In2GaAl2N5 (R3m) by PET-OMat-S (machine-learned potential) => elastic constant C44 70.05 GPa
Al2TeSe (R3m) by PET-OMAD-S+D3(BJ) (machine-learned potential) => elastic constant C44 10.65 GPa, Poisson's ratio (Hill average) 0.270
A-type Lu2O3 (P-3m1) by DFT-PBE => elastic constant C44 85.72 GPa
CrMoN2 (P3m1) by PET-OMat-S (machine-learned potential) => elastic constant C44 192.7 GPa
B2 VRu (Pm-3m) by DFT-r2SCAN => elastic constant C44 103.4 GPa, Poisson's ratio (Hill average) 0.355, longitudinal speed of sound in a polycrystal 6.429 km/s, transverse speed of sound in a polycrystal 3.049 km/s, elastic Debye temperature 430.5 K
wurtzite AlP (P63mc) by GFN1-xTB (tight binding) => elastic constant C44 30.79 GPa, Poisson's ratio (Hill average) 0.269, Vickers hardness (empirical estimate) 5.572 GPa, longitudinal speed of sound in a polycrystal 7.224 km/s, transverse speed of sound in a polycrystal 4.062 km/s, elastic Debye temperature 483.8 K [lab value: AlP (F-43m): Debye temperature 687 K (300 K); AlP (zincblende, F-43m): Vickers hardness 9.4 GPa]
SrTl (Pm-3m) by PBE+D3 => elastic constant C44 21.53 GPa, Poisson's ratio (Hill average) 0.243, longitudinal speed of sound in a polycrystal 2.442 km/s, transverse speed of sound in a polycrystal 1.423 km/s, elastic Debye temperature 145.0 K
Al3InO6 (R3) by SevenNet-l3i5 (machine-learned potential) => elastic constant C44 94.54 GPa, Poisson's ratio (Hill average) 0.277, longitudinal speed of sound in a polycrystal 8.294 km/s, transverse speed of sound in a polycrystal 4.606 km/s, elastic Debye temperature 715.3 K
La2MnFeSi2 (P-4m2) by SevenNet-l3i5 (machine-learned potential) => elastic constant C44 17.90 GPa
ScLuAl2O6 (P-3m1) by MACE-MPA-0 (machine-learned potential) => elastic constant C44 141.8 GPa, Poisson's ratio (Hill average) 0.274, longitudinal speed of sound in a polycrystal 7.482 km/s, transverse speed of sound in a polycrystal 4.178 km/s, elastic Debye temperature 623.3 K
MgZnSe2 (P3m1) by MACE-MPA-0 (machine-learned potential) => elastic constant C44 16.55 GPa, Poisson's ratio (Hill average) 0.324, longitudinal speed of sound in a polycrystal 4.347 km/s, transverse speed of sound in a polycrystal 2.220 km/s, elastic Debye temperature 251.5 K
HgZn3Te4 (P3m1) by PET-OMat-S+D3(BJ) (machine-learned potential) => elastic constant C44 15.52 GPa, Poisson's ratio (Hill average) 0.325, longitudinal speed of sound in a polycrystal 3.311 km/s, transverse speed of sound in a polycrystal 1.686 km/s, elastic Debye temperature 181.3 K
SnGe3Te4 (R-3m) by PET-OMat-S (machine-learned potential) => elastic constant C44 43.04 GPa, Poisson's ratio (Hill average) 0.236, longitudinal speed of sound in a polycrystal 3.528 km/s, transverse speed of sound in a polycrystal 2.074 km/s, elastic Debye temperature 224.2 K [lab value: Ge0.75Sn0.25Te (alloy, R3m): longitudinal speed of sound 3 km/s (resonant ultrasound spectroscopy), transverse speed of sound 1.6 km/s (resonant ultrasound spectroscopy); SnGe3Te4 (alloy, R3m): Poisson's ratio 0.29 (resonant ultrasound spectroscopy at room temperature)]
LiMg5O3F5 (R3m) by SevenNet-0 (machine-learned potential) => elastic constant C44 33.90 GPa
MgZnSi (P-6m2) by PET-MAD-S 1.6 (machine-learned potential) (remark: doubtful: it relaxed to a cell whose proportions differ from the given one's by over 8%) => elastic constant C44 3.74 GPa
ScInAlN3 (P3m1) by PET-OMat-S (machine-learned potential) => elastic constant C44 102.0 GPa, Poisson's ratio (Hill average) 0.252, longitudinal speed of sound in a polycrystal 7.738 km/s, transverse speed of sound in a polycrystal 4.458 km/s, elastic Debye temperature 663.0 K
InGaAs2 (P3m1) by DFT-PBE => elastic constant C44 24.77 GPa
GaAlPSb (R3m) by PET-OMAD-S (machine-learned potential) => elastic constant C44 28.56 GPa
TaTi2N3 (R32) by PET-OMat-S (machine-learned potential) => elastic constant C44 161.3 GPa, Poisson's ratio (Hill average) 0.219, longitudinal speed of sound in a polycrystal 7.857 km/s, transverse speed of sound in a polycrystal 4.711 km/s, elastic Debye temperature 715.8 K
face-centered cubic Pt by DFT (LDA) => elastic constant C44 90.61 GPa, Poisson's ratio (Hill average) 0.402, longitudinal speed of sound in a polycrystal 4.262 km/s, transverse speed of sound in a polycrystal 1.725 km/s, elastic Debye temperature 237.0 K [lab value: C44 76 GPa (fcc), Poisson's ratio 0.39, longitudinal speed of sound 3.96 km/s (298 K), transverse speed of sound 1700 m/s, or 1.7 km/s (298 K, approximate typical value), Debye temperature 234 K (bulk value, not surface)]
TiWIr2 (P4/mmm) by MACE-MPA-0 (machine-learned potential) => elastic constant C44 69.71 GPa, Poisson's ratio (Hill average) 0.328, longitudinal speed of sound in a polycrystal 4.734 km/s, transverse speed of sound in a polycrystal 2.397 km/s, elastic Debye temperature 325.2 K
fcc Ir by DFT (LDA) => elastic constant C44 291.3 GPa, Poisson's ratio (Hill average) 0.246, longitudinal speed of sound in a polycrystal 5.679 km/s, transverse speed of sound in a polycrystal 3.294 km/s, elastic Debye temperature 451.8 K [lab value: C44 256 GPa (single crystal, 300 K), Poisson's ratio 0.262 (A1 (fcc)), longitudinal speed of sound 5.38 km/s (298 K), transverse speed of sound 3050 m/s, or 3.05 km/s (fcc), Debye temperature 425 K (A1)]
TaNb4N5 (P-6m2) by PET-OMat-S (machine-learned potential) => elastic constant C44 198.1 GPa
BaTiSb2 (I4/mmm) by SevenNet-l3i5 (machine-learned potential) => elastic constant C44 16.87 GPa, Poisson's ratio (Hill average) 0.320, longitudinal speed of sound in a polycrystal 3.289 km/s, transverse speed of sound in a polycrystal 1.693 km/s, elastic Debye temperature 179.1 K